DFT results

| Formula | Symmetry | System | Method | Remark | Highest optical phonon frequency at Γ [cm^-1] | experiment |
|---|---|---|---|---|---|---|
| orthorhombic Hg2MgSTe2 | Imm2 | uniaxial strain ∥ [100]: +1% | DFT-PBEsol | without LO-TO splitting | 319 | - |
| tetragonal KLaCr2O6 (potassium lanthanum chromium oxide) | P4/mmm | at 4 GPa | DFT-PBE | without LO-TO splitting | 568 | - |
| rhombohedral lead metagermanate | R32 | - | DFT-PBE | without LO-TO splitting | 650 | - |
| tetragonal ordered Cd0.5Zn0.5O | P-4m2 | ε_biax = -1.2% in the (001) plane | PET-MAD-S 1.6 (machine-learned potential) | without LO-TO splitting | 514 | - |
| SrAl2TiO6 | P4/mmm | - | MACE-MPA-0 (machine-learned potential) | without LO-TO splitting | 875 | - |
| NiAs-type SnCu | P63/mmc | - | DFT-PBEsol | without LO-TO splitting | 238 | - |
| trigonal ordered In0.5Ga0.5P | P3m1 | ε_biax = -4.5% in the (0001) plane, all other strains zero | DFT-PBEsol | without LO-TO splitting | 406 | unstrained In0.5Ga0.5P (alloy, F-43m): highest zone-centre phonon 372 cm⁻¹ (infrared transmission) |
| TaTi7Si8 | Pmmm | - | PET-OMAD-S (machine-learned potential) | without LO-TO splitting | 389 | - |
| orthorhombic BC2N | P222_1 | ε_biax = -2.4% in the (010) plane, all other strains zero | DFT-PBE | without LO-TO splitting | 1283 | - |
| monoclinic W3TiSi5 (tungsten titanium silicide) | Cm | - | SevenNet-l3i5 (machine-learned potential) | without LO-TO splitting | 441 | - |
| hexagonal SnMoS4 (tin molybdenum sulfide) | P-6m2 | ε_biax = -1% in the (0001) plane | PBE+D3(BJ) | without LO-TO splitting | 433 | - |
| rhombohedral GaAlNP | R3m | - | PBEsol+D3(BJ) | without LO-TO splitting | 544 | - |
| Mg4GeBr4 | P-43m | - | DFT-PBEsol | without LO-TO splitting | 268 | - |
| Sn3C2Ge | Imm2 | - | PBE+D3 | without LO-TO splitting | 534 | - |
| orthorhombic Pb3C2Ge | Imm2 | - | MACE-MPA-0 (machine-learned potential) | without LO-TO splitting | 401 | - |
| orthorhombic In2GaAsSb2 | Imm2 | ε_biax = +2.4% in the (010) plane | DFT-r2SCAN | without LO-TO splitting | 215 | - |